Simulation summary

We ran r²SCAN on LiS8 in Cm (at 1.5 GPa) and found that its V/N is 21 Å3/atom.

We ran PBEsol on Ba2MgF6 in I4/mmm and found that its V/N is 15 Å3/atom.

We ran MACE-MPA-0 (machine-learned potential) on CoIr4Fe3 in I4/mmm and found that its V/N is 13 Å3/atom.

We ran r²SCAN on Sr2MgO2I2 in C2/m (+1% biaxial strain parallel to (001)) and found that its V/N is 25 Å3/atom.

When W3VCrN5 in R3m is calculated with PBEsol (remark: not the ground state), the V/N is 9 Å3/atom.

When CoNiV2Sb4 in P-3m1 is calculated with PBEsol, the V/N is 18 Å3/atom.

We ran r²SCAN on RhPt8 in I4/mmm (-0.75% strain applied along the [001] axis) and found that its V/N is 15 Å3/atom.

When C3Ge3Si2 in R3m is calculated with r²SCAN, the V/N is 15 Å3/atom.

When AlBiTe in Pnma is calculated with PET-OMat-S (machine-learned potential), the V/N is 34 Å3/atom.

We ran PBEsol on Ga4BP5 in R3m and found that its V/N is 18 Å3/atom.

We ran PBEsol on SrCu2CdSb2 in P-3m1 and found that its V/N is 22 Å3/atom.

We ran r²SCAN on rock-salt ZrN in Fm-3m and found that its V/N is 12 Å3/atom. Experiment gives it a volume of 11.99 Å³/atom (diffraction).

When Mo6IrRh in Pm-3 is calculated with AM05, the V/N is 15 Å3/atom.

We ran r²SCAN on AgNi2VS4 in P-42m and found that its V/N is 21 Å3/atom.

We ran PBEsol on NiFe3O6 in Cmmm (-1.5% uniaxial strain along [001]) (remark: doubtful) and found that its V/N is 9 Å3/atom.

When Nb5CN4 in R-3m (at 3 GPa) is calculated with PBEsol, the V/N is 11 Å3/atom.

When C4H10F4GeS2 in P2_1/c is calculated with r²SCAN+D3(BJ), the V/N is 10 Å3/atom. In the lab, it shows a volume of 10.28 Å³/atom (120 K, diffraction).

We ran r²SCAN+D3(BJ) on Ta2Re2S7Te in P3m1 and found that its V/N is 19 Å3/atom.

We ran EAM (force field) on W2Cu5Pt7Au2 in I-42m and found that its V/N is 14 Å3/atom.

When AgAlS2 in P3m1 (+1% strain applied along the [11-20] axis) is calculated with PBEsol, the V/N is 18 Å3/atom. Experimentally, unstrained AgAlS2 (P3m1) has a volume of 18.14 Å³/atom (diffraction).

When VZr3Se5Te3 in P3m1 is calculated with rVV10, the V/N is 27 Å3/atom.

When Hf2Co in I4/mcm is calculated with r²SCAN, the V/N is 18 Å3/atom.

We ran PBEsol on CaPd5AlGa in Fmm2 and found that its V/N is 15 Å3/atom.

We ran SevenNet-l3i5 (machine-learned potential) on MgCrRh4Ga2 in P4/mmm and found that its V/N is 14 Å3/atom.

When Ba5MgTe5S in Cm is calculated with PET-OMat-S+D3(BJ) (machine-learned potential), the V/N is 39 Å3/atom.

When WMo2Se6 in P-6m2 (-3% biaxial strain parallel to (0001)) is calculated with GFN1-xTB (tight binding) (remark: doubtful: it relaxed to a cell whose proportions differ from the given one's by over 8%), the V/N is 19 Å3/atom.

We ran PBEsol on Ag6SbPS6 in R3 and found that its V/N is 21 Å3/atom.

When CaGeAs2O8 in C2/m is calculated with SevenNet-l3i5 (machine-learned potential), the V/N is 13 Å3/atom.

We ran GAM on CsNa2OCl in P4/mbm and found that its V/N is 28 Å3/atom.

We ran r²SCAN on FePdS2 in P-6m2 (-3% strain applied along the [0001] axis) (remark: doubtful) and found that its V/N is 16 Å3/atom.

When ZrTaSn2S8 in P2/m (-1.2% biaxial strain in the (100) plane) is calculated with r²SCAN+D3(BJ), the V/N is 22 Å3/atom.

When Ta7Cu6 in R-3m (+1.5% biaxial strain parallel to (0001)) is calculated with PBEsol, the V/N is 15 Å3/atom.